Simulation summary

[vdW-DF-C09] rhombohedral SnGe3 (#160), (0001) in-plane biaxial strain of +0.5%: DOS within ~0.2 eV of EF = 0.058 states/eV per atom
[DFT-LDA] orthorhombic Na2Mg2CTe (#25): volume per atom = 23 Å3/atom
[HSE06@PBE] Zn3S2Se (P3m1): calculated lowest direct bandgap = 2.445 eV
[WC] tetragonal K2NaCl3 (#139): calculated energy gap = 4.8 eV
[MACE-MPA-0 (machine-learned potential)] orthorhombic KLiTa2O6 (#25): ΔHf = -2.8 eV/atom
[MACE-MPA-0+D3(BJ) (machine-learned potential)] hexagonal Ga2SeS (#187): volume per atom = 24 Å3/atom
[r²SCAN] MnCrFeO4 (Imma): total magnetic moment per atom = 0.4 μB/atom [experiment: MnCrFeO4 (spinel, Fd-3m): saturation moment per atom 0.0357 μB (4 K)]
[GFN1-xTB (tight binding)] monoclinic ZrTi6N7 (#12), (001) in-plane biaxial strain of -0.75%: volume per atom = 9 Å3/atom
[GGA-PBEsol] hexagonal Ir5B4 (#194): ΔHf = -0.2 eV/atom
[GFN1-xTB (tight binding)] orthorhombic Nb2WMoSe8 (#44), (010) in-plane biaxial strain of -4.5%: DOS within ~0.4 eV of EF = 0.622 states/eV per atom
[r²SCAN] tetragonal CeTi2Sn2Sb (#99): DOS within ~0.2 eV of EF = 1.300 states/eV per atom, spin polarisation in the vicinity of the Fermi level = 67.21 %, max. atomic spin moment ms = 1.016 Bohr magnetons
[GGA-PBE] NbW2CN2 (P-6m2), -2.4% biaxial strain in the (0001) plane, other dimensions held: DOS within ~0.2 eV of EF = 0.278 states/eV per atom
[DFT-LDA] BC8 elemental tin: volume per atom = 30 Å3/atom [experiment: Sn (I41/amd): volume 27.05 Å³/atom (diffraction)]
[GGA-PBE] AgIn3 (P4/mmm): ρλ product along [001] = 12.07 10⁻¹⁶ Ω m²
[GGA-PBEsol] ZrTiO4 (R-3m): bulk modulus = 261 GPa [experiment: ZrTiO4 (columbite-type (alpha-PbO2), disordered cations, Pbcn): bulk modulus 144 GPa (ceramic, 300 K, high-pressure x-ray diffraction)]
[GGA-PBEsol] tetragonal Pb5SeTe4 (#139): hole eff. mass (directional harmonic avg.) = 0.106 mₑ
[GGA-PBEsol] InGaSe2, ultrathin sheet: mean in-plane stiffness (2D Young's modulus) = 59.01 N/m
[EAM (force field)] hexagonal AlCu (#187), (0001) in-plane biaxial strain of +2.4% (remark: doubtful: it relaxed to a cell whose proportions differ from the given one's by over 8%): volume per atom = 15 Å3/atom [experiment: unstrained AlCu (C2/m): volume 14.03 Å³/atom (diffraction)]
[PET-OMat-S (machine-learned potential)] Th2Cu (I4/mcm): G_Hill = 17.65 GPa, VRH-averaged elastic modulus E = 48.57 GPa, elastic modulus C11 = 85.93 GPa, elastic modulus C12 = 67.04 GPa, elastic modulus C13 = 50.20 GPa, elastic modulus C33 = 83.89 GPa
[GFN1-xTB (tight binding)] Al2PAs (P-4m2): volume per atom = 21 Å3/atom
[r²SCAN] ilmenite-type MgGeO3 (R-3), at 2.5 GPa: cell length a = 4.927 Å, c = 13.65 Å, theoretical density = 5.032 g/cc, average nearest-neighbour interatomic distance = 1.890 Å, ⟨d⟩ from the Ge site to its 6 NNs = 1.904 Å [experiment: MgGeO3 (ilmenite, R-3): a = 4.936, c = 13.76 Å (high-pressure form); MgGeO3 (ilmenite, R-3) at ambient pressure: density 4.97 g/cm³]
[SCAN] indium monophosphide: volume per atom = 25 Å3/atom [experiment: volume 25.27 Å³/atom (diffraction)]
[PBE+U] tetragonal Mg2VF8 (#121): total magnetic moment per atom = 0.1 μB/atom
[GGA-PBEsol] orthorhombic Ge3SiO8 (#65), (001) in-plane biaxial strain of +3% (remark: without LO-TO splitting): maximum zone-center phonon frequency (no LO-TO splitting) = 794 cm⁻¹